First-principles data

Within r²SCAN0, monoclinic copper(II) fluoride in P2_1/c is found to have a computed energy band gap of 6.3 eV. Within GGA-PBE, IrNb in P4/mmm is found to have a B0 of 260 GPa. Measurements on IrNb (P4/mmm) find a bulk modulus of 301 GPa (CuAu type). Within B3LYP, alpha-NaVO3 in C2/c is found to have a computed smallest direct band-gap energy Eg,dir of 5.23 eV. When it is measured, the band gap is 3.1 eV (powder, 295 K, diffuse reflectance). ClO8Pb2Se2V in P2_1 was studied in r²SCAN0, where its computed smallest direct band-gap energy Eg,dir equals 3.69 eV. Be2(BO3)(OH) in Pbca was studied in HSE06 hybrid DFT, where its total (electronic + ionic) dielectric constant equals 5. Within vdW-DF-cx, S3SnZr in Pnma is found to have a ΔEf of -1.2 eV/atom. Within revPBE, cesium tin iodide in Pnma (remark: it relaxed far from the starting structure) is found to have a mean atomic volume of 52 A^3/atom. Experimentally, CsSnI3 (Pnma) has a volume of 43.59 Å³/atom (300 K, diffraction). Within HSEsol, Dy4GaS9Sb in Aea2 is found to have a ΔEf of -1.8 eV/atom. Within RPBE, cubic spinel cadmium indate is found to have a ΔEf of -1.3 eV/atom. Within vdW-DF-cx, wulfenite (lead molybdate) is found to have an a of 5.438 angstrom and a c of 12.035 angstrom. In experiments on it, a = 5.436 Å (tetragonal). B3Ca5FO9 in Cm was studied in revPBE+D3, where its a equals 8.147 angstrom, its b lattice parameter equals 16.115 angstrom, its c equals 3.536 angstrom and its β angle equals 100.67 degrees. Experimentally, it has a = 8.129, b = 16.051, c = 3.539 Å (diffraction structure determination, on the paper's own axes). double perovskite Ba2CoO6W was studied in r²SCAN0, where its m_spin(Co) equals 2.69 Bohr magnetons. In the lab, it shows an ordered moment of 2 μB (cubic double perovskite, rock-salt ordered, powder, for Co, 2 K, neutron diffraction). Within HSE06 hybrid DFT, X2 phase yttrium orthosilicate is found to have a computed smallest direct band-gap energy Eg,dir of 6.48 eV. As measured, it has an optical gap of 6.69 eV (8 K). Within revPBE+D3, half-Heusler BiLuPt is found to have a ΔEf of -0.9 eV/atom. Within r²SCANh, Tl3PS4 in Pnma is found to have a computed smallest direct band-gap energy Eg,dir of 2.99 eV. When it is measured, the band gap is 2.0 eV (from S K emission and absorption edges, error 0.2 eV, X-ray emission and absorption). Within PBE0, orthorhombic chrome carbide (remark: in its own antiferromagnetic order) is found to have a net magnetization of 0.0 Bohr magnetons per atom. Within r2SCAN meta-GGA, luberoite (Pt5Se4) is found to have an a of 6.622 angstrom, a b lattice parameter of 4.648 angstrom, a c of 11.210 angstrom and a β angle of 101.60 degrees. Experiment gives it a = 6.584, b = 4.602, c = 11.1 Å (single crystal, X-ray diffraction, on the paper's own axes). Within GGA-PBE, chalcopyrite zinc silicon phosphide in I-42d (remark: of the electrons alone, at long wavelengths) is found to have a refractive index n of 3.25 and a birefringence δ of 0.0213. Experimentally, it has a refractive index of 3.06 (at 900 nm, in the basal plane, 300 K) and a size of the birefringence of 0.007 (at 2066 nm, 300 K). Within HSE06 hybrid DFT, Ca2MgSi2O7 in P-421m is found to have an elastic stiffness c33 of 158 GPa, an elastic stiffness c44 of 23.3 GPa and an elastic stiffness c66 of 63.8 GPa. When it is measured, the C33 is 151 GPa (295 K, piezoelectric resonance), the C44 is 30 GPa (295 K, piezoelectric resonance) and the C66 is 54 GPa (295 K, piezoelectric resonance). dolomite CaMg(CO3)2 in R-3 was studied in PBE+D3, Reuss's bound, as under hydrostatic pressure, where its B0 equals 89 GPa. Experiment gives it a bulk modulus of 94.9 GPa (dolomite, isotropic polycrystal average). inverse spinel CuFe2O4 in Imma was studied in DFT-LDA, where its net magnetization equals 0.3 Bohr magnetons per atom. In the lab, CuFe2O4 (spinel) shows a saturation moment per atom of 0.186 μB. beryllium telluride in F-43m was studied in r²SCAN0 (remark: of the electrons alone, at long wavelengths), where its refractive index n equals 2.55 and its birefringence δ equals 0.000. In experiments on it, the refractive index is 2.65 (at 589 nm). Within optB88-vdW, antifluorite Mg2Ge in Fm-3m is found to have an elastic stiffness c33 of 112 GPa, an elastic stiffness c44 of 43.8 GPa and an elastic stiffness c66 of 43.8 GPa. In the lab, it shows a C44 of 47 GPa (single crystal, 298 K, adiabatic). mercuric sulfate in Pmn2_1 was studied in r²SCAN, corrected for spin-orbit coupling, where its ΔEf equals -1.1 eV/atom. Experimentally, it has a formation enthalpy of -1.216 eV/atom (orthorhombic, 298 K). Within rev-vdW-DF2, chalcopyrite cadmium silicon arsenide is found to have a mean atomic volume of 24 A^3/atom. CaN2Zn2 in P-3m1 was studied in optB86b-vdW, where its a equals 3.446 angstrom and its c equals 5.979 angstrom. As measured, CaN2Zn2 (P-3m1) has a = 3.464, c = 6.01 Å (powder X-ray diffraction). Within optB88-vdW, L10 titanium aluminide is found to have an elastic stiffness c33 of 170 GPa, an elastic stiffness c44 of 108 GPa and an elastic stiffness c66 of 40.9 GPa. Within r²SCAN+rVV10, corrected for spin-orbit coupling, cesium tin(IV) iodide double perovskite is found to have a computed energy band gap of 0.2 eV. rock-salt calcium sulfide was studied in SCAN, where its computed smallest direct band-gap energy Eg,dir equals 3.64 eV. Measurements on it find a smallest direct gap of 5.3 eV. triclinic copper tungstate in P-1 was studied in r2SCAN meta-GGA, where its isotropic shear modulus equals 57.2 GPa, its polycrystalline Young's modulus E equals 148 GPa, its orientation-averaged Poisson's ratio equals 0.290, its elastic stiffness c11 equals 191 GPa, its elastic stiffness c12 equals 109 GPa and its elastic stiffness c13 equals 106 GPa. Mn2Ta Laves phase was studied in PET-OMATPES (a learned potential that was trained on r²SCAN), at its own relaxed structure and not DFT's, where its mean atomic volume equals 14 A^3/atom. In experiments on Mn2Ta (P63/mmc), the volume is 13.26 Å³/atom (diffraction). Within GGA-PBE, MnBr2 in P-3m1 is found to have a computed energy band gap of 2.0 eV. In the lab, MnBr2 (P-3m1) shows a band gap of 5.1 eV (film, 2 layers, 1.7 K, scanning tunnelling spectroscopy).